Simulation summary

compound	space group	case	functional	remark	result	expt.
ruthenium palladium nickel silicide RuPd2NiSi4	Pm	-	vdW-DF3-opt1	-	cell volume per atom 13.7 A^3/atom	-
Ni2AuZn intermetallic	P4/mmm	-	HISS	doubtful: the cell isn't fully relaxed	cell volume per atom 14.0 A^3/atom	-
La4PTe2S	P2/m	-	r²SCAN	-	bulk modulus K 66 GPa	-
Sc2Al2B3N7	Imm2	-	r2SCAN+rVV10	-	electron effective mass 0.53 mₑ	-
Ta4SnC2Se	P-6m2	+3% uniaxial strain along [1-100]	PET-MAD-S 1.6 (machine-learned potential)	-	energy relative to the unstrained structure 6.821 meV/atom; uniaxial stress (tension positive) 4.850 GPa	-
HfTaSeTe3	Pm	+2% biaxial strain in the (001) plane, other dimensions held	optB88-vdW	-	density of electronic states g(E) within roughly 0.2 eV on either side of the Fermi level 0.486 states/eV per atom	-
Cu2InBO4	I-4	-	SevenNet-0 (machine-learned potential)	-	formation energy per atom -1.24 eV per atom	-
PdZnIn4	P4/mmm	-	LDA	-	elastic constant C33 107.7 GPa; elastic constant C44 34.28 GPa; Poisson's ratio from the Hill-averaged bulk and shear moduli 0.327; polycrystalline P-wave velocity 3.792 km/s; v_t (polycrystal) 1.921 km/s; Debye temperature derived from elastic moduli 231.4 K	-
ordered In0.2Al0.8P0.4As0.6	Imm2	-	OFR2	-	electron effective mass 0.35 mₑ	-
yttrium indium ruthenium oxide YInRu2O7	Imma	-	PBEsol	not the ground state	density of electronic states g(E) within roughly 0.4 eV on either side of the Fermi level 0.652 states/eV per atom; spin polarization near the Fermi level -26.83 %; maximum local spin moment 0.781 μ_B	-
hexagonal boron nitride	-	uniaxial strain ε = -1.2% along [1-100]	r2SCAN+rVV10	doubtful	reciprocal of the direction-averaged inverse hole effective mass 1.010 mₑ	-
Mo3VSe3Te5	P3m1	at 3 GPa	r2SCAN+rVV10	-	total magnetic moment per atom 0.08 μB/atom	-
strontium lutetium fluoride SrLuF5	C2/c	-	HSE06	-	calculated E_g 9.28 eV	-
ordered In0.8Al0.2P0.6Sb0.4	Imm2	-	r²SCAN	-	calculated direct gap E_g,dir 0.433 eV	-
ZrSn2S4Se2	Cm	-	CAM-B3LYP	-	calculated E_g 3.81 eV	-
Pt5PdCo6	Immm	+2.4% biaxial strain in the (001) plane	PBEsol	-	cell volume per atom 13.2 A^3/atom	-
iron titanium germanide FeTi2Ge2	P4/mbm	-	PBEsol+DMFT	-	long-time d-shell moment in the paramagnet (maximum over sites) 0.924 μ_B; largest equal-time local magnetic moment of any d shell 1.909 μ_B; m*/m_band 2.077	-
CsCl-type NiMn	-	biaxial ε_∥ = +0.5%, (001) plane	MACE-MPA-0 (machine-learned potential)	-	cell volume per atom 12.7 A^3/atom	unstrained NiMn (Pm-3m): volume 13.23 Å³/atom (diffraction)
MnCr2O8	P-3	spins parallel	r2SCAN+rVV10	-	cell volume per atom 12.9 A^3/atom	-
orthorhombic MnCoSi	Pnma	+3% biaxial strain in the (001) plane, other dimensions held	PBEsol	-	density of electronic states g(E) within roughly 0.4 eV on either side of the Fermi level 0.649 states/eV per atom; spin polarization near the Fermi level -25.70 %; maximum local spin moment 2.883 μ_B; energy relative to the unstrained structure 22.96 meV/atom; half-trace of the in-plane stress tensor (compression negative) 10.22 GPa	unstrained MnCoSi (Pnma): ordered moment 2.6 μB (for Mn, 4.2 K, neutron diffraction)
HfBi intermetallic	P63/mmc	-	r²SCAN	-	density of electronic states g(E) within roughly 0.2 eV on either side of the Fermi level 0.520 states/eV per atom	-
ordered InAs0.5Sb0.5	P4/nmm	orthorhombic Pmmn starting cell	v2-sregTM	doubtful	density of electronic states g(E) within roughly 0.2 eV on either side of the Fermi level 0.335 states/eV per atom	-
HfZrNi2Au intermetallic	Cmmm	biaxial ε_∥ = -1%, (001) plane	BEEF-vdW	doubtful	density of electronic states g(E) within roughly 0.2 eV on either side of the Fermi level 0.654 states/eV per atom	-
C4H5N3O2	P1	under 6 GPa	r2SCAN+D4	-	cell volume per atom 7.6 A^3/atom	C4H5N3O2 (P1) at ambient pressure: volume 9.69 Å³/atom (105 K, diffraction)
FrAgSnCl2F4	C2	biaxial ε_∥ = +1.6%, (001) plane	r2SCAN+rVV10	doubtful	reciprocal of the direction-averaged inverse hole effective mass 6.094 mₑ	-
MnPdNiGa	I-4m2	+2% biaxial strain in the (001) plane, other dimensions held	PBEsol	-	total magnetic moment per atom 1.02 μB/atom	-
LiBSe2	I-42d	-	MS0	-	cell volume per atom 17.6 A^3/atom	-
LaGaH4F2	I4/mmm	-	PBEsol	-	cell volume per atom 17.1 A^3/atom	-
Ta2NiMo6 intermetallic	C2/m	-	PET-OMat-S (machine-learned potential)	-	formation energy per atom 0.03 eV per atom	-
In2B3N5	I-4m2	-	PBEsol	-	electron effective mass 0.18 mₑ	-
magnesium lead tin selenide MgPbSn2Se4	P2/m	-	HSE06	-	cell volume per atom 26.3 A^3/atom	-
copper tin telluride Cu2SnTe3	Imm2	biaxial ε_∥ = +0.5%, (010) plane	optB88-vdW	-	calculated E_g 0.00 eV	-